How well do first-principles methods describe YbPdGe (Imm2)?

### Band gap
| source | value | notes |
|---|---|---|
| DFT-r2SCAN | 0.00 eV | calculated |
| DFT-HSE06 | 0.00 eV | calculated |
| expt. | 0 eV | a metal, no gap |